Computed values

HfZr2WF12 in R-3m, [1-100] axis strained uniaxially by -0.75% | DFT-LDA | density of states within about 0.4 eV of the Fermi energy 0.513 states/eV per atom | E_strain 0.117 meV/atom | applied uniaxial stress (σ > 0 for tension) -0.258 GPa
Si3C2Ge in I-4m2 | PET-MAD-S 1.6 (machine-learned potential) | V/N 13.1 Å³ per atom
TaSiC2 in P3m1 | GGA-PBEsol | formation energy 0.01 eV atom⁻¹
titania(B) in C2/m, uniaxially strained by +3.6% along [001], zero transverse strain | GGA-PBE | conduction-band effective mass 1.80 m₀ [experiment: unstrained TiO2 (anatase, I41/amd): electron mass = 1 m_e (approximate)]
tetragonal perovskite barium titanium oxide | rigid-ion Morse (force field) (remark: doubtful; without LO-TO splitting) | highest-frequency Γ mode without LO–TO splitting 644 1/cm [experiment: highest zone-centre phonon = 520 cm⁻¹ (tetragonal perovskite, powder, 300 K, Raman spectroscopy)]
ordered Li3OCl0.5Br0.5 in P4/mmm | DFT-LDA | formation energy -1.97 eV atom⁻¹
6H-ZnS in P63mc, -3% uniaxial strain along [0001] | GGA-PBE | V/N 19.9 Å³ per atom [experiment: unstrained ZnS (10-layer polytype, P63mc): volume = 19.76 Å³/atom (diffraction)]
titanium(IV) sulfide, freestanding sheet | HSE06 hybrid DFT | calculated energy gap 0.47 eV
HfSnGe2O8 in Cm | GGA-PBE | formation energy -1.99 eV atom⁻¹
ZrTiGe2 in Pmmn | PET-OMat-S (machine-learned potential) | highest Γ-point phonon frequency of the simulation cell 286.7 1/cm
GaAl6BN8 in P-42m | PET-OMAD-S (machine-learned potential) | Hill-averaged shear modulus G_H 123.8 GPa | Young's modulus (Voigt–Reuss–Hill average) 310.0 GPa | C11 319.3 GPa | C12 146.5 GPa | C13 162.5 GPa | C33 294.9 GPa
L10 FePt in P4/mmm, +1.6% biaxial strain in the (001) plane | r2SCAN meta-GGA | V/N 14.1 Å³ per atom [experiment: unstrained FePt (P4/mmm): volume = 13.80 Å³/atom (diffraction)]